{"compound": "TiCrAs", "space_group": "P-62m", "method": "DFT-r2SCAN", "paramagnetic Curie temperature θp [K]": 278}
{"compound": "TiSn9O20", "space_group": "C2/m", "system": "Nb incorporated on the Ti sublattice", "method": "r²SCAN with HSE06 band edges", "remark": "further charges may be stable; Its formation energy is below zero at every Fermi level, so either the crystal takes up this defect in bulk, or a competing phase that would limit it isn't listed", "donor ionization energy (+1/0) [eV]": 0.45}
{"compound": "MoFeNi2", "space_group": "I-4m2", "method": "r²SCAN + SOC", "Mo orbital moment for magnetization along the c axis [μ_B]": 0.010, "Fe orbital moment for magnetization along the c axis [μ_B]": 0.047, "Mo orbital moment for magnetization along the a axis [μ_B]": 0.005, "Fe orbital moment for magnetization along the a axis [μ_B]": 0.044}
{"compound": "HgP2", "space_group": "R3m", "method": "r²SCAN+rVV10", "Vzz at the Hg nucleus [×10²¹ V/m²]": 9.04, "mercury electric field gradient (EFG) asymmetry parameter": 0.00, "modulus of the mercury nuclear quadrupole coupling e²Qq/h [MHz]": 84.6, "highest zero-field quadrupole resonance frequency of the Hg nuclei [MHz]": 42.3}
{"compound": "La2IrPt4Ga3", "space_group": "P-4m2", "method": "DFT-r2SCAN", "Vzz at the Ir nucleus [×10²¹ V/m²]": -5.63, "iridium electric field gradient (EFG) asymmetry parameter": 0.00}
{"compound": "shimazakiite-4O (calcium pyroborate)", "system": "p-type carriers", "method": "r²SCAN + SOC", "remark": "The holes are so heavy that they may hop rather than move in bands, which the calculation assumes", "(S²σ/τ)_max at T = 300 K [×10¹⁰ W/(m K² s)]": 5.8, "(S²σ/τ)_max at T = 600 K [×10¹⁰ W/(m K² s)]": 7.9, "(S²σ/τ)_max at T = 900 K [×10¹⁰ W/(m K² s)]": 9.0}
{"compound": "seligmannite PbCuAsS3", "system": "on the r2SCAN structure", "method": "G₀W₀@HSE06", "calculated band-gap energy [eV]": 2.0, "experimental value": "band gap 1.33 eV (295 K)"}
{"compound": "CuNbO3", "space_group": "C2/m", "method": "GW (G₀W₀@r²SCAN)", "calculated Eg^dir [eV]": 2.31, "spectral weight of the quasiparticle peak at the VBM": 0.66, "Z_CBM": 0.75, "calculated energy gap including spin-orbit interaction [eV]": 2.28, "calculated direct gap Eg,dir with spin-orbit coupling included [eV]": 2.30, "experimental value": "smallest direct gap 2.09 eV (powder, diffuse reflectance), band gap 2.0 eV"}
{"compound": "Ba6PtAg", "space_group": "P-31c", "method": "DFT-r2SCAN", "Vzz at the Ba nucleus [×10²¹ V/m²]": -7.54, "barium electric field gradient (EFG) asymmetry parameter": 0.31, "modulus of the barium nuclear quadrupole coupling e²Qq/h [MHz]": 43.0, "highest zero-field quadrupole resonance frequency of the Ba nuclei [MHz]": 21.9, "Vzz at the Pt nucleus [×10²¹ V/m²]": 0.36, "platinum electric field gradient (EFG) asymmetry parameter": 0.00}
{"compound": "Sr2Mn(BO3)2", "space_group": "C2/m", "method": "r²SCAN + SOC", "μ_orb of Mn (spins ∥ [0.39 0.18 1]) [μ_B]": 0.002, "μ_orb of Mn (spins ∥ [1 −0.97 −0.01]) [μ_B]": 0.002}
{"compound": "Gd(NO3)(OH)2", "space_group": "P21", "method": "r²SCAN+rVV10", "square root of the a-axis mean-square displacement of Gd at 298 K [Å]": 0.073, "root-mean-square displacement of gadolinium atoms along b at 298 K [Å]": 0.065, "u_rms of Gd along c at 298 K [Å]": 0.088, "square root of the a-axis mean-square displacement of N at 298 K [Å]": 0.109, "root-mean-square displacement of nitrogen atoms along b at 298 K [Å]": 0.101, "u_rms of N along c at 298 K [Å]": 0.087}
{"compound": "Ti0.8Al0.2O1.9/4H-SiC", "method": "r²SCAN with hybrid band edges", "remark": "a learned potential made the glass; this method missed its lab check", "valence-band offset ΔEv (hole barrier) [eV]": 2.13}
{"compound": "RbCuO", "space_group": "I4/mmm", "system": "holes", "method": "HSE06 + SOC", "remark": "The holes are so heavy that they may hop rather than move in bands, which the calculation assumes", "S (900 K, doping 1e+18 cm⁻³) [uV/K]": 816, "S (900 K, doping 1e+19 cm⁻³) [uV/K]": 618, "S (900 K, doping 1e+20 cm⁻³) [uV/K]": 419, "S (900 K, doping 1e+21 cm⁻³) [uV/K]": 219}
{"compound": "RbHg2S2Br", "space_group": "P21/m", "method": "r²SCAN+rVV10", "modulus of the mercury nuclear quadrupole coupling e²Qq/h [MHz]": 656, "highest zero-field quadrupole resonance frequency of the Hg nuclei [MHz]": 329}
{"compound": "NbCoRu", "space_group": "P63/mmc", "method": "DFT-r2SCAN", "paramagnetic Curie temperature θp [K]": 94}
{"compound": "LiReO2F4", "space_group": "P-421m", "method": "DFT-r2SCAN", "remark": "signs depend on the cell's orientation", "second-order non-linear optical coefficient d14 [pm/V]": -0.02}
{"compound": "PtIrO4", "space_group": "Cmmm", "system": "recoil-free γ-ray resonance absorption by iridium-193", "method": "DFT-r2SCAN", "quadrupole splitting (QS) at the Ir site [mm/s]": 2.82, "Vzz at the Ir nucleus [×10²¹ V/m²]": 16.7, "iridium electric field gradient (EFG) asymmetry parameter": 0.76}
{"compound": "ordered CdSe0.25S0.75", "space_group": "Pmn21", "method": "r²SCAN+rVV10 and r²SCAN", "polaron-renormalized hole effective mass [m_e]": 1.5}
{"compound": "LaIr2Ga5", "space_group": "Immm", "method": "DFT-r2SCAN", "Vzz at the Ir nucleus [×10²¹ V/m²]": -7.43, "iridium electric field gradient (EFG) asymmetry parameter": 0.09}
{"compound": "ZnTe", "space_group": "P6422", "method": "HSE06 + SOC", "undoped Seebeck coefficient at 600 K in the density-of-states scattering model [uV/K]": -876}
{"compound": "Ba3Zn2Ga", "space_group": "C2/c", "method": "DFT-r2SCAN", "total DOS at the Fermi energy [per eV per atom]": 0.48, "γ_bare [mJ/(mol K²)]": 6.78}
{"compound": "Sc2Fe3Al", "space_group": "R-3m", "method": "r²SCAN + SOC", "magnetocrystalline anisotropy constant [MJ/m³]": 0.54, "magneto-crystalline anisotropy energy E_MCA [meV per magnetic atom]": 0.10}
{"compound": "rhombohedral perovskite lanthanum aluminate", "system": "Mg incorporated on the Al sublattice", "method": "DFT-HSE06", "(+2/+1) level relative to the valence band maximum [eV]": 0.13, "(+2/+1) level's depth below the conduction band minimum [eV]": 5.34, "(+1/0) level relative to the valence band maximum [eV]": 0.21, "donor ionization energy (+1/0) [eV]": 5.25, "acceptor ionization energy (0/-1) [eV]": 0.30, "(0/-1) level's depth below the conduction band minimum [eV]": 5.17}
{"compound": "Na2CaIrCl8", "space_group": "P2/m", "method": "r²SCAN+rVV10", "Vzz at the Ir nucleus [×10²¹ V/m²]": -31.6, "iridium electric field gradient (EFG) asymmetry parameter": 0.26, "modulus of the iridium nuclear quadrupole coupling e²Qq/h [MHz]": 623, "highest zero-field quadrupole resonance frequency of the Ir nuclei [MHz]": 315}
{"compound": "VPd2Au2", "space_group": "I4/mmm", "method": "DFT-r2SCAN", "E above hull [meV/atom]": 27}
{"compound": "Y2TiTe4", "space_group": "C2/m", "method": "r²SCAN + SOC", "μ_orb of Ti (spins ∥ [0.24 −0.12 1]) [μ_B]": -0.017, "μ_orb of Ti (spins ∥ [1 −0.15 −0.07]) [μ_B]": -0.031}
{"compound": "Sr4MgAg", "space_group": "P21/m", "method": "DFT-r2SCAN", "resistivity–mean free path product along the worst axis [×10⁻¹⁶ Ω m²]": 39.8, "spin polarization of the current [%]": -4}
{"compound": "SrTeSe2", "space_group": "P1", "method": "DFT-HSE06", "calculated energy gap including spin-orbit interaction [eV]": 0.81}
{"compound": "Cs2K3AuP2", "space_group": "P63/mmc", "system": "recoil-free γ-ray resonance absorption by gold-197", "method": "r²SCAN+rVV10", "quadrupole splitting (QS) at the Au site [mm/s]": -6.59, "Vzz at the Au nucleus [×10²¹ V/m²]": -62.1, "gold electric field gradient (EFG) asymmetry parameter": 0.00}
{"compound": "chromyl fluoride (CrO2F2)", "space_group": "P21/c", "system": "p-type carriers", "method": "HSE06 + SOC", "remark": "The holes are so heavy that they may hop rather than move in bands, which the calculation assumes", "(S²σ/τ)_max at T = 300 K [×10¹⁰ W/(m K² s)]": 7.4}
{"compound": "WMo3Se4S4", "space_group": "P3m1", "method": "r²SCAN + SOC", "remark": "The undoped crystal's own electrons and holes change the coefficient by 10 μV/K or more up to 10¹⁸ per cm³ at 600 K and up to 10¹⁹ at 900 K, and the second set's often at heavier doping and lower temperature too. Those values hang on the gap, and on giving electrons and holes the same relaxation time. r2SCAN usually makes a gap too narrow. HSE06 gives these bands a gap of 0.90 eV", "undoped Seebeck coefficient at 300 K in the density-of-states scattering model [uV/K]": -102}
{"compound": "33R-silicon carbide", "system": "electron carriers", "method": "r²SCAN + SOC", "(S²σ/τ)_max at T = 600 K [×10¹⁰ W/(m K² s)]": 32, "(S²σ/τ)_max at T = 900 K [×10¹⁰ W/(m K² s)]": 54}